Calculated properties

Calculations on β-tin Ge (I41/amd) with RPBE yield a DOS within ~0.2 eV of EF of 0.399 states/eV per atom and a mean carrier speed at the Fermi energy of 13.39 10⁵ m/s.

Calculations on NaCl-type LaAs with PBE (remark: doubtful) yield a DOS within ~0.2 eV of EF of 0.103 states/eV per atom.

Calculations on NiPd (Pm-3m, No. 221) (at a pressure of 1.5 GPa) with r²SCAN yield a DOS within ~0.2 eV of EF of 0.929 states/eV per atom, a mean carrier speed at the Fermi energy of 4.309 10⁵ m/s, a spin polarization near the Fermi level of -76.12 % and a largest local magnetic moment (spin contribution) of 0.912 Bohr magnetons.

With PBEsol, we obtain for YZnIn (Imma, No. 74) (uniaxial strain ∥ [010]: +3%, transverse dimensions constant) a DOS within ~0.2 eV of EF of 0.807 states/eV per atom.

With r2SCAN+SOC, we obtain for WC-type ZrTe (under biaxial strain of +0.75% in the (0001) plane) (remark: doubtful) a DOS within ~0.2 eV of EF of 0.146 states/eV per atom.

With PBEsol, we obtain for In3GaP4 (I422, No. 97) a DOS within ~0.2 eV of EF of 0.533 states/eV per atom.

Calculations on rock-salt InSb (Fm-3m, No. 225) with PW91 (remark: doubtful: the k-mesh, or the interpolation on it, may be too coarse) yield a DOS within ~0.2 eV of EF of 0.627 states/eV per atom and a mean carrier speed at the Fermi energy of 9.963 10⁵ m/s.

With rVV10, we obtain for Ta2TiVC4 (Pmmm, No. 47) (under biaxial strain of +1.6% in the (010) plane) a DOS within ~0.2 eV of EF of 0.390 states/eV per atom.

With PBEsol, we obtain for IrCoAl2 (P4/mmm, No. 123) (ε_[110] = +1%, uniaxial) a DOS within ~0.2 eV of EF of 0.309 states/eV per atom, a mean carrier speed at the Fermi energy of 4.008 10⁵ m/s, a spin polarization near the Fermi level of 14.64 %, a largest local magnetic moment (spin contribution) of 0.263 Bohr magnetons, a strain energy of 1.216 meV/atom and a uniaxial stress (tension positive) of 3.310 GPa.

With LDA, we obtain for Au3Cu3Sn2 (P-6m2, No. 187) (under biaxial strain of -1% in the (0001) plane) a DOS within ~0.2 eV of EF of 0.265 states/eV per atom.

With r²SCAN, we obtain for CoCuAl5 (Cm, No. 8) a DOS within ~0.2 eV of EF of 0.321 states/eV per atom.

With PBE, we obtain for Ni (ε_[001] = -0.8%, uniaxial) a DOS within ~0.2 eV of EF of 1.546 states/eV per atom, a mean carrier speed at the Fermi energy of 3.024 10⁵ m/s, a spin polarization near the Fermi level of -78.36 % and a largest local magnetic moment (spin contribution) of 0.642 Bohr magnetons. As measured, unstrained Ni (Fm-3m) has an ordered moment of 0.62 μB (for Ni, neutron scattering).

With AM05, we obtain for Re3B (Cmcm, No. 63) (ε_[100] = +2%, uniaxial) a DOS within ~0.2 eV of EF of 0.588 states/eV per atom.

Calculations on NbTiN2 (P4/mmm, No. 123) (in the HfTiN2 lattice) with rev-vdW-DF2 yield a DOS within ~0.2 eV of EF of 0.500 states/eV per atom, a mean carrier speed at the Fermi energy of 7.379 10⁵ m/s, a Voigt–Reuss–Hill shear modulus of 148.3 GPa, a modulus of elasticity (Hill average) of 372.4 GPa, a c11 of 441.0 GPa and a c12 of 205.2 GPa.

Calculations on FePtPdNi (P2/m, No. 10) (ε_[100] = +1.5%, uniaxial) with PBE yield a DOS within ~0.2 eV of EF of 1.108 states/eV per atom, a mean carrier speed at the Fermi energy of 2.873 10⁵ m/s, a spin polarization near the Fermi level of -66.01 %, a largest local magnetic moment (spin contribution) of 3.166 Bohr magnetons, a strain energy of 2.352 meV/atom and a uniaxial stress (tension positive) of 3.569 GPa.

Calculations on Ti2S3Se (P3m1) (on the lattice of Mo2S3Se) with LAK yield a DOS within ~0.2 eV of EF of 0.243 states/eV per atom.